Sb3BiSe2Te4, sheet by HSE06@PBE => ionisation energy 5.3 eV
TaSnTe4 (tantalum tin telluride), nanosheet, +2% biaxial strain in its plane by PBE (remark: doubtful) => density of states N(E) averaged over approximately EF ± 0.2 eV 0.321 states/eV per atom
SnGe (tin germanide) (P63mc, #186) by SevenNet-0 (machine-learned potential) => ΔE (vs. P3m1 phase) -17.46 meV per atom
Cd2ZnS2Se (Imm2, #44), -2.4% uniaxial strain along [010] by Stillinger-Weber (force field) => average volume per atom 24 Å³/atom
IrPt2PdSi4 (Pm) by PBEsol => unit cell dimension a 5.485 angstrom, cell parameter along the b axis 3.551 angstrom, c-axis length 5.984 angstrom, ρ_calc 11.41 g/cc, mean nearest-neighbour distance 2.408 angstrom, ∠(a, c) of the conventional cell 90.20 degrees
CaB2SnO6 (R-3, #148) by rSCAN => mh* (harmonic average over directions) 2.525 mₑ
hcp Re (P63/mmc) by PET-OMat-S (machine-learned potential) => average volume per atom 15 Å³/atom; vs experiment: volume 14.71 Å³/atom (diffraction)
Ga2B4N3P3 (Amm2) by r2SCAN+D3(BJ) => calculated min. direct gap 1.415 eV
Ni4InBi intermetallic (P-6m2, #187), at 8 GPa by PBE => calculated band gap 0.0 eV
C15 HfZn2 (Fd-3m), +3% shear strain between [001] and [110] by SevenNet-0 (machine-learned potential) => strain-induced change in total energy 1.344 meV per atom, tangential stress 0.874 GPa
CdNiCl4 (cadmium nickel chloride) (C2/m, #12), +2.4% uniaxial strain along [010] by PBE0 => calculated band gap 5.1 eV
ilmenite-type MgSnO3 (R-3, #148) by PBEsol => electron effective mass 0.29 mₑ
YScInAlO6 (R3, #146), -1.5% uniaxial strain along [1-100] by PBE => strain-induced change in total energy 1.715 meV per atom, applied uniaxial stress (σ > 0 for tension) -2.907 GPa
Sc2InN3 (P-3m1), +1% uniaxial strain along [0001] by r2SCAN+D3(BJ) => relative permittivity εr (electronic contribution, averaged over directions) 8.406, isotropically averaged refractive index n(λ → ∞) 2.899, double refraction (ne − no) -0.029
SnPbZr2O6 (tin lead zirconium oxide) (P4/mmm, #123) by PBE (remark: doubtful) => electron effective mass 0.27 mₑ
Sr3Ni2Au6Sn3 (C2/m) by PBE => unit cell dimension a 17.08 angstrom, cell parameter along the b axis 4.530 angstrom, c-axis length 9.873 angstrom, ∠(a, c) of the conventional cell 124.1 degrees
L12 Ni3Fe (Pm-3m, #221) by LDA (VWN) => net spin moment 1.2 μB per atom; vs experiment: saturation moment per atom 1.183 μB (magnetic induction)
WTiSe3Te, nanosheet by revPBE (remark: doubtful) => vacuum work function 5.3 eV
Ge4S5Se3 (Cm, #8) by SevenNet-0 (machine-learned potential) => incompressibility 37 GPa
RuCoSi4 (ruthenium cobalt silicide) (R-3m, #166), at 2.5 GPa by LDA => density of states N(E) averaged over approximately EF ± 0.2 eV 0.348 states/eV per atom
In2SeS (P-3m1) by PBE+D3(BJ) => electron effective mass 0.10 mₑ
AuBe5-type ZrNi5 (F-43m), -0.8% biaxial strain in the (111) plane by PBE => average volume per atom 12 Å³/atom
V3Sb2 (vanadium antimonide) (R-3m, #166) by r2SCAN => unit cell dimension a 5.491 angstrom, c-axis length 20.45 angstrom, ρ_calc 7.394 g/cc, mean nearest-neighbour distance 2.654 angstrom; vs experiment: a = 5.551, c = 20.35 Å (Fe3Sn2 type, X-ray diffraction), density 7.27 g/cm³ (Fe3Sn2 type, X-ray density, X-ray diffraction)
SnGe2C (P3m1, #156) by rev-vdW-DF2 => formation enthalpy 0.4 eV atom⁻¹
Ti4CN3 (P-3m1, #164) by MACE-MPA-0 (machine-learned potential) => elastic stiffness c44 121.6 GPa
Ga3Al3PAs5 (P3m1, #156), on the lattice of In3Al3PAs5 by LDA => incompressibility 45 GPa
Ni2P3O10 (P21/m) by PBE+U => largest atomic spin magnetic moment 1.850 μ_B
In3GaNAs3 (Pmm2, #25) by MACE-MPA-0 (machine-learned potential) => VRH shear modulus G 22.44 GPa, Hill-averaged Young's modulus 60.28 GPa, Poisson's ratio (Voigt–Reuss–Hill average) 0.343, calculated Vickers hardness (empirical relation) 3.388 GPa, polycrystalline longitudinal sound velocity 4.090 km s⁻¹, speed of sound (shear waves, polycrystal) 1.998 km s⁻¹
cubic perovskite CaHfO3 by MS2 => electron effective mass 0.50 mₑ
Pd3Bi2S2 (palladium bismuth sulfide) (R-3m, #166) by PBEsol => average volume per atom 20 Å³/atom
SbInSeTe2, nanosheet by PBEsol (remark: doubtful) => conduction band minimum below the vacuum level 4.3 eV
AlYO3 (aluminum yttrium oxide) (P3m1, #156) by GW (G0W0@PBE) => calculated min. direct gap 4.853 eV